DFT results

Hf2Zr4BeGa3 [No. 38] by DFT (r2SCAN) -> net spin moment 0.32 μB/atom
MgAuIn [No. 166] by DFT (r2SCAN) -> formation energy from the elements -0.44 eV/atom
AgOs3O9 [P6/mmm] by DFT (PBEsol) -> volume 13.1 Å³/atom
AgCuIBr [P63mc] by r²SCAN+rVV10 -> volume 25.8 Å³/atom
AgPbF6 [No. 2] by DFT (PBE) -> calculated direct band gap 0.64 eV
platinum tetraiodide (PtI4) [No. 152] by r²SCAN+rVV10 -> formation energy from the elements -0.12 eV/atom; vs measured: PtI4 (phase not stated): formation enthalpy = -72.8 kJ/mol, or -0.151 eV/atom (298 K)
tungsten oxide tetrafluoride (WOF4) [No. 79] by r²SCAN+U+rVV10 -> formation energy from the elements -2.70 eV/atom; vs measured: WOF4 (C2/m): formation enthalpy = -1407 kJ/mol (298 K)
cuprous ferrite (CuFeO2) [No. 92] by DFT (r2SCAN) -> formation energy from the elements -1.13 eV/atom; vs measured: CuFeO2 (R-3m): formation enthalpy = -512.9 kJ/mol (298 K, Kubaschewski's thermochemical tables)
chalcopyrite copper iron selenide by hybrid DFT (HSE06) -> calculated direct band gap 1.51 eV
V5Al2B4 [No. 71] by DFT (r2SCAN) -> theoretical density 5.02 g/cc, cohesive energy Ec 5.71 eV/atom, DOS at EF 0.487 per eV per atom
YAH (yttrium orthoaluminate) by hybrid DFT (HSE06) -> calculated direct band gap 5.63 eV
FeMoO4 [P-1] by r²SCAN+U -> net spin moment 0.00 μB/atom
LaPt2Be3 [No. 191] by DFT (r2SCAN) -> volume 15.4 Å³/atom
Sr2NiRhO6 [No. 14] by r²SCAN+U -> theoretical density 5.98 g/cc, formation energy ΔEcp relative to the most competing phases -2 meV atom⁻¹
Rb2Li14Pb3O14 [No. 71] by hybrid DFT (HSE06) -> calculated direct band gap 3.67 eV
SrCuSeF [No. 129] by hybrid DFT (HSE06) -> calculated E_gap 2.49 eV; vs measured: SrCuSeF (P4/nmm): optical gap = 2.8 eV (at an unstated temperature, by optical transmission, on a film)